Q: What does DFT (r2SCAN) give for KSc2TaO6 (No. 99)?
A: The formation energy per atom is -3.1 eV per atom.

Q: What does hybrid DFT (HSE06) give for a two-dimensional (2D) nanosheet of WS2 (ε_biax = +0.75% in plane)?
A: The valence band maximum below the vacuum level is 6.1 eV.

Q: What does DFT (r2SCAN) give for Cu2InGaO4 (C2/m)?
A: The lowest optical phonon frequency at Γ (imaginary shown as negative) is 97.43 cm^-1.

Q: What does DFT-PBE give for GaAlO3 (No. 8) (-4.5% equibiaxial strain in (001))?
A: The electron effective mass m* is 0.32 m₀.

Q: What does DFT (r2SCAN) give for FeNbTe2Se2 (No. 187)?
A: The average DOS within approximately ±0.2 eV of the Fermi level is 0.642 states/eV per atom, the DOS spin polarization near EF is -26.30 % and the highest spin magnetic moment among all atomic sites is 3.003 μ_B.

Q: What does WC give for In6GaP5As2 (No. 107) (+0.8% equibiaxial strain in (001)) (remark: doubtful: the average over energy may be far from the value at the Fermi level itself, and can even change the other way)?
A: The average DOS within approximately ±0.4 eV of the Fermi level is 0.451 states/eV per atom.

Task: estimate the revPBE+D3(BJ) result for InS (No. 12) (+0.5% equibiaxial strain in (001)).
Answer: lowest optical phonon frequency at Γ (imaginary shown as negative) 46.74 cm^-1

Q: What does DFT-PBEsol give for calcite-type InBO3?
A: The lowest optical phonon frequency at Γ (imaginary shown as negative) is 149.5 cm^-1, the average electronic part of the relative permittivity is 3.693, the mean long-wavelength refractive index is 1.922 and the extraordinary minus ordinary refractive index is -0.134.
Experimentally, it has a refractive index of 1.7717 (at 643.8 nm, along c, minimum-deviation prism).

Q: What does DFT-PBE give for C3Si (No. 160)?
A: The formation energy per atom is 0.4 eV per atom.

Task: estimate the GFN1-xTB (tight binding) result for WMoSSe3 (No. 8) (-1.6% equibiaxial strain in (100)) (remark: doubtful).
Answer: electron effective mass m* 0.72 m₀

Q: What does DFT-PBEsol give for a sheet of GeSe (+2.25% uniaxial strain along a shortest lattice vector, other dimensions held)?
A: The lowest optical phonon frequency at Γ (imaginary shown as negative) is 52.09 cm^-1.

Q: What does PET-OMat-S (machine-learned potential) give for AlGaPAs (No. 42)?
A: The mean atomic volume is 22 Å³ per atom.

Task: estimate the PET-OMat-S (machine-learned potential) result for BeO (No. 216) (-1.6% equibiaxial strain in (111)).
Answer: mean atomic volume 7 Å³ per atom
In the lab, unstrained BeO (P63mc) shows a volume of 6.90 Å³/atom (diffraction).

Task: estimate the DFT-PBE result for Sr3TiRu2O9 (No. 65) (uniaxial strain ∥ [100]: +2.25%, transverse dimensions constant).
Answer: total magnetic moment per atom 0.2 μ_B/atom

Task: estimate the PET-OMat-S (machine-learned potential) result for Ti4MoN5 (No. 166).
Answer: lowest optical phonon frequency at Γ (imaginary shown as negative) 106.6 cm^-1

Task: estimate the GLLB-SC result for GeC3O8 (C2) (+3% biaxial strain in the (001) plane).
Answer: computed direct band gap 7.078 eV

Task: estimate the DFT-PBE result for AuAsP2S7 (No. 5) (remark: doubtful: it includes the strain energy of another functional's geometry).
Answer: formation energy per atom 0.0 eV per atom

Task: estimate the DFT-PBE result for GeSi4C4Sn (No. 44) (+1% equibiaxial strain in (001)).
Answer: mean atomic volume 13 Å³ per atom

Q: What does DFT-PBE give for Zr3Mn8Si (P3m1) (spins ferromagnetic)?
A: The average DOS within approximately ±0.4 eV of the Fermi level is 1.181 states/eV per atom, the DOS spin polarization near EF is 3.89 % and the highest spin magnetic moment among all atomic sites is 1.011 μ_B.

Q: What does DFT-PBE give for In7AlP6As2 (No. 6)?
A: The electron effective mass m* is 0.03 m₀.

Q: What does HSEsol give for a sheet of MoWS4 (+1.5% uniaxial strain in its plane, at right angles to a shortest lattice vector)?
A: The EA is 4.1 eV.

Task: estimate the DFT (LDA) result for In4PAs3 (No. 38).
Answer: mean atomic volume 27 Å³ per atom

Q: What does revPBE give for Ge2SnTiO6 (Pmm2)?
A: The electron effective mass m* is 0.47 m₀.

Q: What does DFT-PBEsol give for MgZn2Se3 (Immm)?
A: The unit-cell edge length a is 3.769 Å, the b is 5.345 Å, the c lattice constant is 11.32 Å, the volumetric mass density is 5.708 g/cm³ and the avg. NN distance rNN is 2.634 Å.

Task: estimate the vdW-DF-C09 result for MnB2VO6 (No. 148) (shear strain of +3.38% between the [11-20] and [1-100] directions).
Answer: computed energy band gap 0.0 eV

Q: What does DFT (r2SCAN) give for Ga4Al2P3As3 (No. 156) (ε_[11-20] = +1%, uniaxial)?
A: The unit-cell edge length a is 3.923 Å, the c lattice constant is 19.37 Å, the volumetric mass density is 4.156 g/cm³, the avg. NN distance rNN is 2.399 Å, the shortest As nearest-neighbour distance is 2.422 Å and the maximum distance from As to its first-shell neighbors is 2.461 Å.

Q: What does DFT-PBEsol give for GeO2 (C2221) (+2% biaxial strain in the (001) plane) (remark: doubtful)?
A: The directional harmonic mean hole mass ⟨1/mh*⟩⁻¹ is 4.375 m₀.

Q: What does DFT (r2SCAN) give for ZrSiO4 (No. 164)?
A: The formation energy per atom is -3.0 eV per atom.
Experimentally, ZrSiO4 (I41/amd) has a formation enthalpy of -2035 kJ/mol (powder, 298 K, oxide melt solution calorimetry).

Q: What does HSE03 give for rock-salt CuBr?
A: The computed energy band gap is 1.7 eV.
Experimentally, CuBr (cubic, F-43m) has a band gap of 2.94 eV (300 K, direct).

Task: estimate the DFT-PBE result for SiZr3O8 (No. 115).
Answer: mean atomic volume 11 Å³ per atom

Q: What does PET-OMat-S (machine-learned potential) give for Rh2Sn (No. 62) (uniaxial strain ∥ [010]: +2%, transverse dimensions constant)?
A: The strain energy Es is 4.757 meV atom⁻¹ and the stress along the uniaxial loading direction (positive for tension) is 4.659 GPa.

Task: estimate the HSE06@PBE result for Pb2SiN2Cl2 (No. 12) (at p = 4 GPa).
Answer: computed direct band gap 3.438 eV